According to HSE, orthorhombic ordered Ga0.25Al0.75P (space group No. 25) (under biaxial strain of +1.5% in the (100) plane, other dimensions fixed) has a computed smallest direct gap of 2.293 eV.
According to optB86b-vdW, anhydrous phase B (Mg14Si5O24) (+2% equibiaxial strain in (001)) has a computed smallest direct gap of 4.773 eV.
At the HSE level, rhombohedral RbBrI6 (space group No. 166) (constrained to the KBrI6 lattice) shows a computed smallest direct gap of 1.975 eV and a hole mass (harmonic mean over directions) of 1.688 m_e.
At the MS2 level, tetragonal ordered AlAs0.8Sb0.2 (space group No. 82) (+2.25% uniaxial strain parallel to [001]) shows a computed smallest direct gap of 1.951 eV.
According to HSE, Cs2CeI6 (space group Fm-3m) has a computed smallest direct gap of 1.905 eV.
At the GFN1-xTB (tight binding) level, Si3C4 (space group C2/m) (+4.5% shear strain between [100] and [010]) shows a computed smallest direct gap of 1.786 eV.
At the LDA level, rhombohedral RbCl (rubidium chloride) (space group No. 160) shows a computed smallest direct gap of 4.314 eV. When RbCl (NaCl type, Fm-3m) is measured, the band gap is 8.2 eV.
At the SCAN+rVV10 level, C10H6Cl2N2S2 (space group P-1) (at 2 GPa) shows a computed smallest direct gap of 2.492 eV.
According to r²SCAN, monoclinic MgZnHg4Te6 (space group No. 8) has a computed smallest direct gap of 0.319 eV.
According to DSH, scheelite-type strontium molybdate (space group No. 88) (at p = 16 GPa) has a computed smallest direct gap of 6.651 eV.
According to r2SCAN+D3(BJ), rhombohedral Sc2CF2 (space group No. 166) (+2.25% shear, axes [11-20] and [0001]) has a computed smallest direct gap of 1.690 eV.
At the GGA-PBEsol level, monoclinic ordered Sn0.2Ge0.2Si0.6 (space group No. 12) shows a computed smallest direct gap of 0.526 eV.
According to HSE12s, monoclinic Ag2HgSiSe3Te (space group No. 8) (-0.75% equibiaxial strain in (010)) has a computed smallest direct gap of 1.005 eV.
At the RS-DDH level, tetragonal Ge2Sn3ZnO6 (space group No. 99) shows a computed smallest direct gap of 1.799 eV.
According to r²SCAN, orthorhombic ordered AlP0.625As0.375 (space group No. 38) (Amm2 configuration, 54% heteroatomic pairs) has a computed smallest direct gap of 1.807 eV.
At the GW (G0W0 from HSE06) level, ZrPt2Se6 (space group C2/m) (-1.2% biaxial strain in the (001) plane) shows a computed smallest direct gap of 1.326 eV.
At the PBEsol+SOC level, monoclinic GaAl3P3As (space group No. 6) shows a computed smallest direct gap of 1.292 eV.
According to GGA-PBEsol, tetragonal ScSb2O4Cl (space group No. 123) has a computed smallest direct gap of 1.381 eV.
According to r2SCAN50, cubic Li2ZnTi3O8 (space group No. 198) (+1.6% equibiaxial strain in (001)) has a computed smallest direct gap of 8.445 eV.
At the r2SCAN+D3(BJ) level, C10H10Cl6IN2P (space group C2/m) shows a computed smallest direct gap of 2.328 eV.
According to HSE06+D3, monoclinic C4H8N2O3 (space group No. 4) (at p = 1 GPa) has a computed smallest direct gap of 6.168 eV and a hole mass (harmonic mean over directions) of 2.024 m_e.
At the GGA-PBEsol level, monoclinic Sr2UP2O10 (space group No. 12) shows a computed smallest direct gap of 2.317 eV.
At the HSE level, beta-CuCNS (space group No. 160) shows a computed smallest direct gap of 3.672 eV. In the lab, CuCNS (rhombohedral beta-CuCNS, R3m) shows a smallest direct gap of 3.84 eV (film, UV-vis absorption).
At the PBEsol+D3(BJ) level, orthorhombic NaP3O4Br2 (space group No. 38) shows a computed smallest direct gap of 1.424 eV.
According to DD-RSH-CAM, tetragonal Na2TlNbO4 (space group No. 121) (under biaxial strain of +2% in the (110) plane, other dimensions fixed) has a computed smallest direct gap of 5.921 eV.
At the HSE level, NaCl-type cadmium(II) sulfide (+1.2% equibiaxial strain in (111)) shows a computed smallest direct gap of 2.520 eV, an energy relative to the unstrained cell of 2.133 meV/atom and a mean in-plane stress, positive in tension of 1.589 GPa. When unstrained CdS (hexagonal, P63mc) is measured, the band gap is 2.42 eV.
According to M06-SX, tetragonal Ge3ZrO8 (space group No. 111) (constrained to the Hf3ZrO8 lattice) has a computed smallest direct gap of 1.835 eV.
According to HSE, Y6ScAlN8 (space group P2/m) has a computed smallest direct gap of 1.187 eV and a median energy of the optical transitions of 6.826 eV.
According to HSE, rhombohedral LiIBr2 (space group No. 166) has a computed smallest direct gap of 1.959 eV and a hole mass (harmonic mean over directions) of 1.078 m_e.
At the evGW0@r2SCAN level, LiHS (space group Pmc21) shows a computed smallest direct gap of 6.329 eV.
At the HSE level, rhombohedral Mg4Hg3S6Se (space group No. 160) shows a computed smallest direct gap of 1.553 eV.
At the HSE level, rhombohedral Al4C3 (space group R-3m) shows a computed smallest direct gap of 2.936 eV and a hole mass (harmonic mean over directions) of 0.713 m_e.